First-principles data

1. Sn4SiGeP8 [Pm]: PET-OMAD-S (machine-learned potential) formation enthalpy 0.20 eV per atom
2. Cd₇SSe₃Te₃ [Cm, No. 8]: GGA-PBEsol formation enthalpy -0.37 eV per atom
3. RuCoPtAg [Pmmm]: MACE-MPA-0 (machine-learned potential) formation enthalpy 0.37 eV per atom
4. FeMn [Pm3̄m, No. 221]: GGA-PBEsol formation enthalpy 0.09 eV per atom
5. Nb2AsP [Cm]: LAK (remark: doubtful: it includes the strain energy of another functional's geometry) formation enthalpy -0.81 eV per atom
6. Ba₂GaTaO₆ [P4/mmm, No. 123]: revPBE (remark: doubtful: it includes the strain energy of another functional's geometry) formation enthalpy -2.62 eV per atom
7. ordered Sc₀.₇₅In₀.₂₅N [C2/m, No. 12]: GGA-PBE formation enthalpy -1.39 eV per atom
8. ordered In₀.₅Ga₀.₅Se [I222, No. 23]: PET-OMat-S (machine-learned potential) formation enthalpy -0.44 eV per atom
9. MgZn3O4 [Cm]: vdW-DF2 formation enthalpy -2.13 eV per atom
10. CuAuO₂ [P3̄m1, No. 164]: PBEsol+D3 (remark: doubtful: it includes the strain energy of another functional's geometry) formation enthalpy -0.05 eV per atom
11. GaAlAsSb [R3m]: SCAN (remark: doubtful: it includes the strain energy of another functional's geometry) formation enthalpy -0.27 eV per atom
12. Ta₂O₅ [Cmmm, No. 65], initial space group Cmmm: MACE-MPA-0 (machine-learned potential) formation enthalpy -3.04 eV per atom [experiment: Ta2O5 (phase not stated): formation enthalpy -2090 kJ/mol (298 K)]
13. TiCrN₂ [Imma, No. 74]: PET-OMat-S (machine-learned potential) formation enthalpy -1.10 eV per atom
14. double perovskite Ba₂LuSbO₆: r²SCAN formation enthalpy -2.96 eV per atom
15. IrCu₅ [R3̄m, No. 166]: optB86b-vdW (remark: doubtful: it includes the strain energy of another functional's geometry) formation enthalpy 0.40 eV per atom
16. BN, sheet: PW91 formation enthalpy -1.29 eV per atom
17. KNbO3 [P4mm]: optB88-vdW formation enthalpy -2.89 eV per atom [experiment: KNbO3 (orthorhombic perovskite, Amm2): formation enthalpy -2.769 eV/atom (powder, 298 K, oxide melt solution calorimetry with thermochemical cycle)]
18. ordered CsSrBr₀.₅Cl₂.₅ [I4/mmm, No. 139]: r²SCAN formation enthalpy -2.57 eV per atom
19. InI [F4̄3m, No. 216]: r²SCAN formation enthalpy -0.47 eV per atom [experiment: InI (Cmcm): formation enthalpy -116.3 kJ/mol (298 K)]
20. jadeite (NaAlSi2O6) [C2/c]: GGA-PBEsol formation enthalpy -2.77 eV per atom [experiment: formation enthalpy -3027.8 kJ/mol (jadeite, 298.15 K)]
21. C₅Si₇ [Cm, No. 8]: GGA-PBE (remark: doubtful: it includes the strain energy of another functional's geometry) formation enthalpy 0.28 eV per atom
22. ScAu₂ [I4/mmm, No. 139]: GGA-PBEsol formation enthalpy -0.85 eV per atom [experiment: formation enthalpy -250.2 kJ/mol, or -0.8644 eV/atom (high-temperature direct synthesis calorimetry)]
23. Fe4CoMn2Ni [R3m]: MACE-MPA-0 (machine-learned potential) formation enthalpy 0.06 eV per atom
24. NbTaSi2 [Pmmm]: LAK formation enthalpy -0.22 eV per atom
25. Mg2CdZn3O6 [Cm]: MACE-MPA-0 (machine-learned potential) formation enthalpy -1.87 eV per atom
26. ordered Zr₀.₂₅Hf₀.₇₅Si [Cmc2₁, No. 36], Cmc21 chemical order, 50% hetero-pairs: MACE-MPA-0 (machine-learned potential) formation enthalpy -0.86 eV per atom
27. CSiO4 [P-3m1]: RPBE formation enthalpy -1.27 eV per atom
28. ordered W₀.₇₅Mo₀.₂₅S₀.₂₅Se₁.₇₅ [P3m1, No. 156]: LDA (remark: doubtful: it includes the strain energy of another functional's geometry) formation enthalpy -0.65 eV per atom
29. ordered SrHf₀.₅Ti₀.₅O₃ [Pmm2, No. 25]: LAK (remark: doubtful: it includes the strain energy of another functional's geometry) formation enthalpy -3.61 eV per atom
30. Rb₂Ni₃S₄ [Fmmm, No. 69]: GGA-PBEsol formation enthalpy -0.77 eV per atom
31. CdI2-type PtSe₂: MACE-MPA-0 (machine-learned potential) (remark: doubtful: it includes the strain energy of another functional's geometry) formation enthalpy -0.35 eV per atom
32. LuIn2GaO6 [R3]: r²SCAN (remark: doubtful: it includes the strain energy of another functional's geometry) formation enthalpy -2.33 eV per atom